Simulation summary

Al1 Hf2 O1 Rb1 S5 (space group Amm2, #38) by DFT-LDA -> E<sub>f</sub> -1.81 eV/atom
HfTiO4 (space group P21) by SevenNet-0 (machine-learned potential) -> E<sub>f</sub> -3.26 eV/atom; vs observed: HfTiO4 (orthorhombic alpha-PbO2 type, disordered, Pbcn): formation enthalpy = -2034 kJ/mol (powder, 298 K, oxide-melt solution calorimetry with tabulated oxide enthalpies)
orthorhombic N<sub>2</sub>SiZn (space group Pna2<sub>1</sub>) by r2SCAN meta-GGA (remark: doubtful: it includes the strain energy of another functional's geometry) -> E<sub>f</sub> -1.00 eV/atom
CdLaLiP<sub>2</sub> (space group Pmmm) by r2SCAN meta-GGA -> E<sub>f</sub> -0.86 eV/atom